First-principles data

With r2SCAN, we obtain for Ta2CoAgCu4 [Pmm2] (1 + 1 superlattice) a volumetric mass density of 12.02 g/cm^3, a mean nearest-neighbour (NN) spacing of 2.567 Å, an a of 4.324 Å, a lattice parameter b of 5.489 Å, a c lattice constant of 4.558 Å and an avg. distance from Co to its 12 NNs of 2.643 Å.

With PBEsol, we obtain for Cr₂Co₂AlGa [#38] (superlattice with a 1 + 1 repeat) a volumetric mass density of 7.678 g/cm^3, a mean nearest-neighbour (NN) spacing of 2.421 Å, an a of 3.700 Å, a lattice parameter b of 3.702 Å, a c lattice constant of 10.06 Å and an avg. distance from Al to its 12 NNs of 2.576 Å.

Calculations on NbWC₂ [#26] (superlattice with a 2 + 2 repeat) with r2SCAN yield a volumetric mass density of 11.35 g/cm^3, a mean nearest-neighbour (NN) spacing of 2.214 Å, an a of 2.851 Å, a lattice parameter b of 5.986 Å, a c lattice constant of 5.155 Å and an avg. distance from W to its 6 NNs of 2.208 Å.

Calculations on Ga₂Se₂S [#109] with r2SCAN yield a volumetric mass density of 3.964 g/cm^3, a mean nearest-neighbour (NN) spacing of 2.306 Å, an a of 7.004 Å, a c lattice constant of 11.26 Å and an avg. distance from S to its 2 NNs of 2.231 Å.

Calculations on HfMn₂As₂ [#139] with r2SCAN yield a volumetric mass density of 9.878 g/cm^3, a mean nearest-neighbour (NN) spacing of 2.429 Å, an a of 3.991 Å, a c lattice constant of 9.249 Å and an avg. distance from As to its 5 NNs of 2.308 Å.

Calculations on Sr₂MnZnO₂Se₂ [#156] with r2SCAN yield a volumetric mass density of 4.750 g/cm^3, a mean nearest-neighbour (NN) spacing of 2.202 Å, an a of 4.059 Å, a c lattice constant of 11.89 Å and an avg. distance from Se to its 3 NNs of 2.541 Å.

With HSE06, we obtain for Sr₂VO₃ [#164] (remark: not the ground state) a volumetric mass density of 5.332 g/cm^3, a mean nearest-neighbour (NN) spacing of 2.388 Å, an a of 3.459 Å, a c lattice constant of 8.239 Å and an avg. distance from Sr to its 6 NNs of 2.515 Å.

Calculations on In3GaTeSeS2 [Pm] (1 + 1 superlattice) with PBEsol yield a volumetric mass density of 5.686 g/cm^3, a mean nearest-neighbour (NN) spacing of 2.532 Å, an a of 4.581 Å, a lattice parameter b of 4.057 Å, a c lattice constant of 10.76 Å and a cell angle beta (conventional cell) of 90.28 degrees.

Calculations on Fe₂Co₂PtNi [#183] (superlattice with a 1 + 1 repeat) with PBEsol yield a volumetric mass density of 11.57 g/cm^3, a mean nearest-neighbour (NN) spacing of 2.366 Å, an a of 4.024 Å, a c lattice constant of 4.948 Å, an avg. distance from Co to its 11 NNs of 2.516 Å and an avg. distance from Fe to its 11 NNs of 2.522 Å.

Calculations on Sc₄Os₃Ru₃Co₂ [#166] (superlattice with a 2 + 2 repeat) with r2SCAN yield a volumetric mass density of 10.33 g/cm^3, a mean nearest-neighbour (NN) spacing of 2.682 Å, an a of 5.140 Å, a c lattice constant of 49.39 Å, an avg. distance from Ru to its 6 NNs of 2.555 Å and an avg. distance from Os to its 6 NNs of 2.563 Å.

With r2SCAN, we obtain for PdRu [#187] (superlattice with a 3 + 3 repeat) a volumetric mass density of 12.13 g/cm^3, a mean nearest-neighbour (NN) spacing of 2.660 Å, an a of 2.726 Å, a c lattice constant of 13.25 Å, an avg. distance from Ru to its 12 NNs of 2.683 Å and an avg. distance from Pd to its 12 NNs of 2.755 Å.

Calculations on Ni₃HgAlGa [#47] (superlattice with a 2 + 2 repeat) with r2SCAN yield a volumetric mass density of 10.09 g/cm^3, a mean nearest-neighbour (NN) spacing of 2.501 Å, an a of 2.928 Å, a lattice parameter b of 9.218 Å, a c lattice constant of 11.55 Å and an avg. distance from Al to its 8 NNs of 2.463 Å.

With r2SCAN, we obtain for Ba₂Sr₂Pt₂AuZn [#187] (superlattice with a 2 + 2 repeat) a volumetric mass density of 6.204 g/cm^3, a mean nearest-neighbour (NN) spacing of 2.980 Å, an a of 4.602 Å, a c lattice constant of 16.09 Å, an avg. distance from Ba to its 6 NNs of 3.341 Å and an avg. distance from Sr to its 6 NNs of 3.266 Å.

With r2SCAN, we obtain for Pd₄Ag₂AlGa [#47] (superlattice with a 1 + 1 repeat) a volumetric mass density of 10.13 g/cm^3, a mean nearest-neighbour (NN) spacing of 2.649 Å, an a of 2.927 Å, a lattice parameter b of 5.847 Å, a c lattice constant of 7.069 Å and an avg. distance from Ga to its 12 NNs of 2.697 Å.

As measured, YbPdSb (F-43m) has a = 6.471 Å (diffraction). Calculations on MgAgAs-type YbPdSb with r2SCAN yield a volumetric mass density of 9.382 g/cm^3, a mean nearest-neighbour (NN) spacing of 2.846 Å, an a of 6.574 Å and an avg. distance from Pd to its 8 NNs of 2.846 Å.

With r2SCAN, we obtain for W2Pt2AlCu [P4mm] (1 + 1 superlattice) a volumetric mass density of 16.11 g/cm^3, a mean nearest-neighbour (NN) spacing of 2.663 Å, an a of 2.754 Å, a c lattice constant of 11.54 Å, an avg. distance from Cu to its 12 NNs of 2.675 Å and an avg. distance from Al to its 12 NNs of 2.657 Å.

With r2SCAN, we obtain for CaPdAlSi [#160] a volumetric mass density of 4.075 g/cm^3, a mean nearest-neighbour (NN) spacing of 2.613 Å, an a of 4.237 Å, a c lattice constant of 15.85 Å and an avg. distance from Si to its 6 NNs of 2.641 Å.

With PBEsol, we obtain for CoPdB2 [Pmc21] (1 + 1 superlattice) a volumetric mass density of 8.688 g/cm^3, a mean nearest-neighbour (NN) spacing of 1.951 Å, an a of 3.019 Å, a lattice parameter b of 4.199 Å, a c lattice constant of 5.638 Å and an avg. distance from Co to its 7 NNs of 2.195 Å.

Calculations on Mo₂CoCu [#25] with r2SCAN yield a volumetric mass density of 9.986 g/cm^3, a mean nearest-neighbour (NN) spacing of 2.594 Å, an a of 2.617 Å, a lattice parameter b of 4.284 Å, a c lattice constant of 4.663 Å and an avg. distance from Cu to its 12 NNs of 2.636 Å.

Calculations on ZrNb₂N [#129] with r2SCAN yield a volumetric mass density of 7.858 g/cm^3, a mean nearest-neighbour (NN) spacing of 2.321 Å, an a of 3.314 Å, a c lattice constant of 11.20 Å and an average nearest-neighbor distance for niobium atoms of 2.469 Å.

Calculations on Hf₂Ti₂Fe₃Ir [#99] (superlattice with a 2 + 2 repeat) with PBEsol yield a volumetric mass density of 11.92 g/cm^3, a mean nearest-neighbour (NN) spacing of 2.599 Å, an a of 3.021 Å, a c lattice constant of 12.41 Å, an avg. distance from Ti to its 13 NNs of 2.739 Å and an avg. distance from Hf to its 13 NNs of 2.826 Å.

Calculations on HfTi₆In [#187] with r2SCAN yield a volumetric mass density of 6.548 g/cm^3, a mean nearest-neighbour (NN) spacing of 2.921 Å, an a of 5.976 Å, a c lattice constant of 4.760 Å and an avg. distance from Ti to its 12 NNs of 2.961 Å.

With r2SCAN, we obtain for Sc₃BiSbTe [#10] (superlattice with a 1 + 1 repeat) a volumetric mass density of 6.298 g/cm^3, a mean nearest-neighbour (NN) spacing of 2.939 Å, an a of 7.260 Å, a lattice parameter b of 4.192 Å, a c lattice constant of 10.28 Å and a cell angle beta (conventional cell) of 90.02 degrees.

Calculations on Mo₄IrRhCo₂ [#129] (superlattice with a 2 + 2 repeat) with r2SCAN yield a volumetric mass density of 12.08 g/cm^3, a mean nearest-neighbour (NN) spacing of 2.675 Å, an a of 3.783 Å, a c lattice constant of 15.31 Å, an avg. distance from Rh to its 12 NNs of 2.684 Å and an avg. distance from Ir to its 12 NNs of 2.688 Å.

With r2SCAN, we obtain for Sc₆HfZr [#6] (superlattice with a 1 + 1 repeat) a volumetric mass density of 4.615 g/cm^3, a mean nearest-neighbour (NN) spacing of 3.145 Å, an a of 7.681 Å, a lattice parameter b of 3.282 Å, a c lattice constant of 7.743 Å and a cell angle beta (conventional cell) of 96.06 degrees.

Calculations on MgLa₂C₂ [#139] with r2SCAN yield a volumetric mass density of 5.019 g/cm^3, a mean nearest-neighbour (NN) spacing of 2.294 Å, an a of 3.961 Å, a c lattice constant of 13.75 Å and an avg. distance from C to its 6 NNs of 2.646 Å.

With PBEsol, we obtain for Ce2AgAuGe2 [P3m1] (1 + 1 superlattice) a volumetric mass density of 9.381 g/cm^3, a mean nearest-neighbour (NN) spacing of 2.757 Å, an a of 4.459 Å, a c lattice constant of 7.507 Å, an avg. distance from Ag to its 3 NNs of 2.589 Å and an avg. distance from Au to its 3 NNs of 2.597 Å.

Calculations on Mg₄RhNi₂Ag [#166] with r2SCAN yield a volumetric mass density of 5.911 g/cm^3, a mean nearest-neighbour (NN) spacing of 2.630 Å, an a of 4.385 Å, a c lattice constant of 21.53 Å and an avg. distance from Ni to its 14 NNs of 2.866 Å.

Calculations on CrFeNi₈ [#83] (superlattice with a 1 + 1 repeat) with r2SCAN yield a volumetric mass density of 8.774 g/cm^3, a mean nearest-neighbour (NN) spacing of 2.458 Å, an a of 5.558 Å, a c lattice constant of 3.537 Å, an avg. distance from Cr to its 12 NNs of 2.509 Å and an avg. distance from Fe to its 12 NNs of 2.485 Å.

With r2SCAN, we obtain for TaTiSi₄ [#13] (superlattice with a 2 + 2 repeat) a volumetric mass density of 6.654 g/cm^3, a mean nearest-neighbour (NN) spacing of 2.533 Å, an a of 4.785 Å, a lattice parameter b of 8.292 Å, a c lattice constant of 4.917 Å and a cell angle beta (conventional cell) of 119.2 degrees.

With r2SCAN, we obtain for IrGe [#194] a volumetric mass density of 13.57 g/cm^3, a mean nearest-neighbour (NN) spacing of 2.535 Å, an a of 3.689 Å, a c lattice constant of 5.499 Å and an avg. distance from Ge to its 6 NNs of 2.535 Å.

Experiment gives Ta (cubic, Im-3m) a density of 16.6 g/cm³. Calculations on hcp Ta with r2SCAN yield a volumetric mass density of 16.20 g/cm^3, a mean nearest-neighbour (NN) spacing of 2.891 Å, an a of 2.891 Å, a c lattice constant of 5.123 Å and an avg. distance from Ta to its 12 NNs of 2.974 Å.